DFT results

DFT (r2SCAN) gives lithium incorporated on the mercury sublattice in HgCd5S3Se3 in P3m1, no. 156 (1 of 4 replaced) an a of 4.229 Å, a c of 20.83 Å, a ⟨d⟩ from the doped site to its 4 NNs of 2.519 Å and a relative variation of the volume per atom of -1.165 %.
DFT (r2SCAN) predicts that manganese incorporated on the tin sublattice in SnZnAg2S4 in I-42m, no. 121 (1 of 4 replaced) has an a of 5.485 Å, a c of 11.93 Å, a ⟨d⟩ from the doped site to its 4 NNs of 2.283 Å and a relative variation of the volume per atom of -2.021 %.
DFT (r2SCAN) gives Fe substituting for Co in Ba2CoReO6 in Fm-3m (1 in 4) (remark: not the ground state; doubtful) an a of 8.064 Å, a ⟨d⟩ from the doped site to its 6 NNs of 2.065 Å and a relative variation of the volume per atom of -0.279 %.
DFT-PBEsol predicts that phosphorus incorporated on the antimony sublattice in Au3Sb2 in Ibam, no. 72 (doped with 25% phosphorus) has an a of 6.438 Å, a lattice parameter b of 11.04 Å, a c of 5.882 Å, a ⟨d⟩ from the doped site to its 7 NNs of 2.654 Å and a relative variation of the volume per atom of -5.148 %.
DFT-PBEsol predicts that CuNiPdLa2 in P2_1/m, no. 11 has an a of 7.214 Å, a lattice parameter b of 4.134 Å, a c of 7.562 Å, a theoretical density of 8.076 g/cc, a ⟨d_NN⟩ of 2.706 Å and an angle β between the conventional lattice vectors a and c of 112.6 °.
hybrid DFT (HSE06) gives phosphorus incorporated on the oxygen sublattice (site 1 of 2) in LuH2O2Cl in Pnma, no. 62 (1 of 16 replaced) an a of 13.17 Å, a lattice parameter b of 3.522 Å, a c of 6.393 Å, a mean nearest-neighbor distance d_NN of the dopant site of 1.401 Å and a relative variation of the volume per atom of 5.678 %.
DFT (r2SCAN) predicts that zinc incorporated on the iron sublattice (next to 3 Co, 7 Fe and 4 Ga) in Ga2CoFe4 in R-3m, no. 166 (1 of 16 replaced) has an a of 4.103 Å, a c of 17.61 Å, a ⟨d⟩ from the doped site to its 14 NNs of 2.710 Å and a relative variation of the volume per atom of 0.890 %.
DFT-PBEsol gives Al4Mn2Hf in I4/mmm, no. 139 an a of 6.387 Å, a c of 5.043 Å, a theoretical density of 6.397 g/cc, a ⟨d_NN⟩ of 2.567 Å and a mean nearest-neighbour (NN) distance of hafnium for a coordination number of 4 of 2.711 Å.
DFT-PBEsol predicts that iron incorporated on the manganese sublattice in Al5Mn2V in I4/mmm, no. 139 (1 of 8 replaced) has an a of 3.805 Å, a c of 14.98 Å, a ⟨d⟩ from the doped site to its 12 NNs of 2.593 Å and a relative variation of the volume per atom of -0.323 %.
r2SCAN+rVV10 gives cadmium incorporated on the molybdenum sublattice in MoO3-II (1 of 8 replaced) an a of 4.041 Å, a lattice parameter b of 3.674 Å, a c of 6.868 Å, a ⟨d⟩ from the doped site to its 4 NNs of 2.192 Å and a relative variation of the volume per atom of 0.805 %.
DFT (r2SCAN) predicts that AlScYN3 in P3m1, no. 156 has an a of 3.185 Å and a c of 15.59 Å.
DFT-PBEsol gives zirconium incorporated on the vanadium sublattice in Pd3V in Pm-3m, no. 221 (1 of 8 replaced) (remark: not the ground state) an a of 3.855 Å, a ⟨d⟩ from the doped site to its 12 NNs of 2.768 Å and a relative variation of the volume per atom of 1.423 %.
DFT (r2SCAN) gives InNi2Sc2 in P4/mbm, no. 127 an a of 7.132 Å, a c of 3.332 Å, a theoretical density of 6.312 g/cc, a ⟨d_NN⟩ of 2.622 Å and a minimum interatomic distance of 2.474 Å. Experiment gives it a = 7.168, c = 3.332 Å (X-ray powder diffraction).
DFT (r2SCAN) predicts that Sn substituting for Bi in MgCu4Bi in F-43m (12.5% Sn) has an a of 7.138 Å, a ⟨d⟩ from the doped site to its 16 NNs of 2.946 Å and a relative variation of the volume per atom of -0.969 %.
DFT (r2SCAN) predicts that gold incorporated on the platinum sublattice (9-fold site) in Pt3LaB in P4mm, no. 99 (doped with 16.7% gold) has an a of 4.040 Å, a c of 5.225 Å, a mean nearest-neighbor distance d_NN of the dopant site of 2.308 Å and a relative variation of the volume per atom of 1.660 %.
DFT (r2SCAN) gives VZrN2 in P3m1, no. 156 an a of 3.128 Å and a c of 14.71 Å.
DFT-PBEsol predicts that Gd substituting for In in zinc-blende InSb in F-43m (25% Gd) has an a of 6.642 Å, a ⟨d⟩ from the doped site to its 4 NNs of 2.975 Å and a relative variation of the volume per atom of 5.705 %.
DFT (r2SCAN) predicts that NbTiSi4 in C2/m, no. 12 has an a of 13.82 Å, a lattice parameter b of 3.529 Å, a c of 7.171 Å, a theoretical density of 4.807 g/cc, a ⟨d_NN⟩ of 2.492 Å and an angle β between the conventional lattice vectors a and c of 90.07 °.
DFT (r2SCAN) gives Ti2Ta4Nb in P-1 an a of 2.848 Å, a lattice parameter b of 7.131 Å and a c of 7.182 Å.
DFT (r2SCAN) gives Cu substituting for Pd in Pd2B in Pnnm (1 in 16) an a of 4.626 Å, a lattice parameter b of 5.193 Å, a c of 3.148 Å, a ⟨d⟩ from the doped site to its 3 NNs of 2.131 Å and a relative variation of the volume per atom of -0.637 %.
DFT (r2SCAN) gives NiRh2MgC in P4/mmm, no. 123 an a of 4.045 Å and a c of 3.763 Å.
DFT (r2SCAN) predicts that ordered Hg0.75Zn0.25Se0.5Te0.5 in Pm, no. 6 has an a of 7.685 Å, a lattice parameter b of 4.393 Å and a c of 7.724 Å.
DFT (r2SCAN) gives AuLaGe2 in P2_1/m, no. 11 an a of 4.525 Å, a lattice parameter b of 4.411 Å, a c of 9.211 Å, a theoretical density of 8.990 g/cc, a ⟨d_NN⟩ of 2.702 Å and a mean nearest-neighbour (NN) distance of gold for a coordination number of 5 of 2.605 Å.
DFT (r2SCAN) predicts that Ge substituting for Si in Ti3SiO in Cmcm (1 in 6) has an a of 3.156 Å, a lattice parameter b of 10.36 Å, a c of 7.964 Å, a ⟨d⟩ from the doped site to its 8 NNs of 2.599 Å and a relative variation of the volume per atom of 0.469 %.